First-principles data

Calculations on In2TiF6 [P-3m1] with r²SCAN+U yield a volume of 16.1 Å3/atom.
With r2SCAN, we obtain for AlRhZrO5 [P-1] a volume of 11.6 Å3/atom.
With r²SCAN+rVV10, we obtain for Fe₄S₃ [P6₃, No. 173] a volume of 17.1 Å3/atom.
With r2SCAN, we obtain for Sc3Ge2 [Pnma] a volume of 21.3 Å3/atom.
With r2SCAN, we obtain for LaCmAu₂ [P6₃/mmc, No. 194] a volume of 28.9 Å3/atom.
Calculations on Gd₂Cr₂O₇ [I4₁/a, No. 88] with r²SCAN+U yield a volume of 11.5 Å3/atom.
Calculations on TaMnCo₂ [Fm3̄m, No. 225] with r2SCAN yield a volume of 13.1 Å3/atom.
In experiments on Ag2SeO4 (Fddd), the volume is 14.60 Å³/atom (diffraction). Calculations on silver selenate (Ag₂SeO₄) [Fddd, No. 70] with HSE06 yield a volume of 15.3 Å3/atom.
Calculations on GeTeS4 [Pbca] with r²SCAN+rVV10 yield a volume of 24.5 Å3/atom.
Calculations on FeBSe₃ [C2/m, No. 12] with r²SCAN+rVV10 yield a volume of 18.5 Å3/atom.
With r2SCAN, we obtain for Sr₂ZnO₂(SeO₄) [P1, No. 1] a volume of 14.7 Å3/atom.
Calculations on Ni₅B₃ [C2/m, No. 12] with r2SCAN yield a volume of 8.5 Å3/atom.